Formula & Space group & Case & Method & Remark & Calculated E$_{g}$ [eV] & experiment \\
\hline
BaPbCl$_{6}$ & R$\bar{3}$m & - & HSE06 & - & 1.5 & - \\
Cs$_{2}$CdS$_{2}$O$_{6}$ & R$\bar{3}$m & lattice fixed to that of Cs$_{2}$CdSe$_{2}$O$_{6}$ & PBEsol & - & 2.6 & - \\
Ti$_{9}$Nb & P$\bar{6}$m2 & uniaxial strain ε = +3% along [0001] & r2SCAN & - & 0.0 & unstrained Nb0.1Ti0.9 (alloy): band gap = 0 eV (a metal, no gap) \\
TeMoO$_{6}$ & P4/mbm & 20 GPa & GLLB-SC & - & 2.1 & - \\
Sr2ZrTiO6 & Fm-3m & - & mBJ & - & 3.6 & - \\
TlAlO2 & Fd-3m & - & HSE06@PBE & - & 3.5 & - \\
Cu$_{2}$InAlO$_{4}$ & P2/m & -2.4% isotropic strain within the (001) plane & HSE06 & - & 2.4 & - \\
stishovite (SiO2) & P42/mnm & - & PBE+D3 & - & 5.3 & optical gap = 8.75 eV (single crystal, 290 K, optical absorption threshold) \\
Al$_{4}$PAs$_{2}$Sb & Pm & -2.25% isotropic strain within the (010) plane & WC & - & 0.8 & - \\
ZrSi$_{2}$C$_{3}$ & P6$_{3}$mc & - & rSCAN & - & 0.9 & - \\
hexagonal GST-147 & P$\bar{3}$m1 & - & HSE06@PBE & doubtful: the step to a band edge, which was taken from another method's bands, may not hold here & 0.3 & GeSb4Te7 (amorphous): optical gap = 0.5 eV (film, optical transmission) \\
Al$_{2}$GaInO$_{6}$ & R3, No. 146 & - & PBE & - & 3.0 & - \\
InAlPAs & P3m1 & +0.5% isotropic strain within the (0001) plane & GW (G0W0 from PBE) & - & 1.9 & - \\
BaSrTi2O6 & P4/mmm & on the lattice of BaSrHf2O6 & PBEsol0 & - & 3.4 & Ba0.5Sr0.5TiO3 (alloy, Pm-3m): optical gap = 3.05 eV (film, spin-coated at 5500 rpm on Si, annealed at 850 C, Tauc plot from reflectance) \\
clinopyroxene magnesium metagermanate & - & +3.6% [001] uniaxial strain, lateral dimensions fixed & PBE & - & 2.5 & unstrained MgGeO3 (Pbca): optical gap = 5.68 eV (polycrystal, 295 K, diffuse reflectance) \\
Hf$_{3}$ZrO$_{8}$ & Pmm2 & - & WC & - & 4.3 & - \\
CaZrPd$_{4}$Bi$_{2}$ & R$\bar{3}$m & +1.5% isotropic strain within the (0001) plane & LAK & - & 0.0 & - \\
wurtzite cadmium sulfide & P6$_{3}$mc & - & HSE06@PBE & - & 2.0 & band gap = 2.4 eV (bulk) \\
GeSi$_{9}$ & Imm2 & - & HSE06@PBE & - & 1.1 & - \\
TiSiC2 & P3m1 & P3m1 order with 25% unlike pairs & PBEsol & - & 0.9 & - \\
MnCo$_{2}$ & P$\bar{3}$m1 & - & LAK & - & 0.0 & - \\
lithium bismuthate (LiBiO$_{3}$) & R$\bar{3}$c & - & PBEsol & - & 0.7 & LiBiO3 (Pccn): optical gap = 1.63 eV (diffuse reflectance) \\
Hg$_{5}$Zn$_{3}$S$_{4}$Se$_{4}$ & Cm & - & HSE06+D3(BJ) & - & 0.6 & - \\
VW$_{2}$N$_{3}$ & Amm2 & under +4.5% shear between [010] and [100] & PBE & - & 0.0 & - \\